Computed values

At the GGA-PBEsol level, ferruccite (NaBF$_{4}$) (under +1.2% shear between [010] and [001]) shows an elastic strain energy of 0.084 meV per atom and a tangential stress of 0.163 GPa.
According to RPBE, B2 AlRu (space group #221) has an average volume per atom of 13.8 Å³ per atom. Experiment gives it a volume of 13.39 Å³/atom (diffraction).
At the vdW-DF-C09 level, cubic Ba$_{2}$TiSnO$_{6}$ (space group #225) (remark: doubtful) shows an orientationally averaged effective hole mass (harmonic average) of 1.116 m_e.
According to PBE+D3(BJ), trigonal PbSiP$_{2}$ (space group #156) ((0001) in-plane biaxial strain of -0.5%) has an average volume per atom of 25.1 Å³ per atom.
According to GGA-PBE, tetragonal LaV$_{4}$Al$_{8}$ (space group #139) has an average volume per atom of 17.1 Å³ per atom.
At the PET-OMat-S (machine-learned potential) level, Cd3CoS4 (space group Amm2) shows an arithmetic mean of the Voigt and Reuss shear moduli of 21.19 GPa, an E$_{VRH}$ of 56.57 GPa, a Poisson's ratio from the Hill-averaged bulk and shear moduli of 0.335, a polycrystalline P-wave velocity of 4.339 km/s, a polycrystalline transverse sound velocity of 2.163 km/s and a θ$_{D}$ from the mean sound velocity of 250.4 K.
At the PET-OMAD-S (machine-learned potential) level, tetragonal W$_{3}$Ge$_{2}$Si$_{4}$ (space group #139) shows an average volume per atom of 13.9 Å³ per atom.
At the LDA level, hexagonal CoSe (space group #194) (under 2 GPa) shows a density of states within about 0.2 eV of the Fermi energy of 0.891 states/eV per atom and a mean Fermi velocity ⟨v$_{F}$⟩ of 3.295 10⁵ m/s.